YRhCuZn in F-43m, on the lattice of YRhPdZn by DFT (PBEsol) -> computed band gap 0.00 eV
CdAl4P4Se in R3m by M06-2X -> computed smallest direct gap 5.368 eV
Lu<sub>2</sub>TeSeH<sub>2</sub> in P-6m2, 1 + 1 superlattice by DFT (PBEsol) -> mean electron effective mass 0.22 m_e
ZrV<sub>3</sub>CN<sub>3</sub> in Amm2 by DFT-LDA (remark: doubtful: it includes the strain energy of another functional's geometry) -> formation energy -1.26 eV/atom
Sc4Ru in I4/m by PET-MAD-S 1.6 (machine-learned potential) (remark: without LO-TO splitting) -> highest zone-center phonon frequency 273 cm-1
Nb5Ir in Cmmm by DFT (PBEsol) -> volume 16.8 Å³/atom
CaZnOSe in P6<sub>3</sub>mc by SevenNet-0+D3(BJ) (machine-learned potential) -> bulk modulus 71 GPa
PtNi<sub>2</sub>Ga in I-4m2 by r2SCAN meta-GGA (remark: doubtful) -> lowest optical phonon at the zone centre (negative if imaginary) -229.9 cm⁻¹
Ni<sub>6</sub>InSb in P-6m2 by DFT (PBEsol) -> formation energy -0.15 eV/atom
Sc<sub>2</sub>NiIn in P4/mmm by MACE-MPA-0 (machine-learned potential) -> formation energy -0.47 eV/atom
MgZn<sub>3</sub>Se<sub>3</sub>Te in Pmm2 by HSE06 hybrid DFT -> computed band gap 2.26 eV
SnSi<sub>3</sub>Ge<sub>6</sub> in Cm by r2SCAN meta-GGA (remark: without LO-TO splitting) -> highest zone-center phonon frequency 400 cm-1
Ta4AlGa in I422 by r2SCAN meta-GGA (remark: doubtful) -> resistivity from phonons at 300 K (in the basal plane) 67.57 μΩ cm, resistivity from phonons at 300 K (along c) 42.49 μΩ cm, electron-phonon coupling constant λ 0.698, electrons' mean free path at 300 K 2.970 nm
InGaAlAs3 in Imm2 by HSE06 hybrid DFT -> computed smallest direct gap 1.320 eV
CrCo5 in Cmmm by DFT (PBEsol) (remark: doubtful) -> bulk modulus 218 GPa
Ca<sub>2</sub>ClFAt<sub>2</sub> in P-4m2 by PET-MAD-S 1.6+D3(BJ) (machine-learned potential) (remark: doubtful: the cell and its end members may not have kept one structure) -> energy of mixing from CaFAt and CaClAt in the P4/nmm structure 104.2 meV/atom
Pt<sub>3</sub>Ag in P-6m2 by DFT (PBEsol) -> phonon-limited resistivity at 300 K 10.6 μΩ cm
FeSi in Pm-3m, +2% biaxial strain in the (001) plane by DFT-LDA (remark: without LO-TO splitting) -> highest zone-center phonon frequency 309 cm-1; vs lab value: unstrained FeSi (cubic B20, P213): highest zone-centre phonon = 454 cm⁻¹ (single crystal, 4 K, far-infrared reflectivity)
CBrN in Pmmn, at 2 GPa by rVV10 (remark: without LO-TO splitting) -> highest zone-center phonon frequency 2169 cm-1; vs lab value: CBrN (Pmmn) at ambient pressure: highest zone-centre phonon = 2190 cm⁻¹ (polycrystal, 78 K, Raman)
Ba<sub>2</sub>Pd<sub>3</sub>P in Pmm2 by MS0 -> density of states within about 0.2 eV of the Fermi level 0.486 states/eV per atom
Ca<sub>2</sub>Hg<sub>2</sub>SiGe in P-6m2 by HSE06 hybrid DFT -> lowest optical phonon at the zone centre (negative if imaginary) -60.99 cm⁻¹
B8 MgTe by DFT (PBEsol) -> volume 25.8 Å³/atom; vs lab value: MgTe (P63mc): volume = 33.00 Å³/atom (diffraction)
Zn<sub>6</sub>S<sub>4</sub>SeTe in P3m1 by r2SCAN meta-GGA -> formation energy -0.85 eV/atom
SrAg2Ga in R-3m by PET-OMAD-S (machine-learned potential) -> bulk modulus 44 GPa